DFT results

Sn5PbCd2Se2Te6 (Fmmm) by MACE-MPA-0 (machine-learned potential) => V/N 31 Å³/atom
SnSiGe4N8 (Pm) by PET-OMAD-S (machine-learned potential) => V/N 13 Å³/atom
In3PAsSb (Imm2) by r2SCAN meta-GGA => V/N 30 Å³/atom
Sn2Nb2S5Se3 (Cm) by rev-vdW-DF2 => V/N 23 Å³/atom
Mg2Zn2SiGeO8 (Cm) by r2SCAN meta-GGA => V/N 11 Å³/atom
BiSbAs2SeTe5 (Cm) by PET-MAD-S 1.6+D3(BJ) (machine-learned potential) => V/N 31 Å³/atom
GaInO3 (gallium indium oxide) (Cm) by MACE-MPA-0 (machine-learned potential) => V/N 13 Å³/atom [experiment: GaInO3 (P63/mmc): volume 11.42 Å³/atom (diffraction)]
Co4NiCu (Cm) by DFT (PBE) => V/N 11 Å³/atom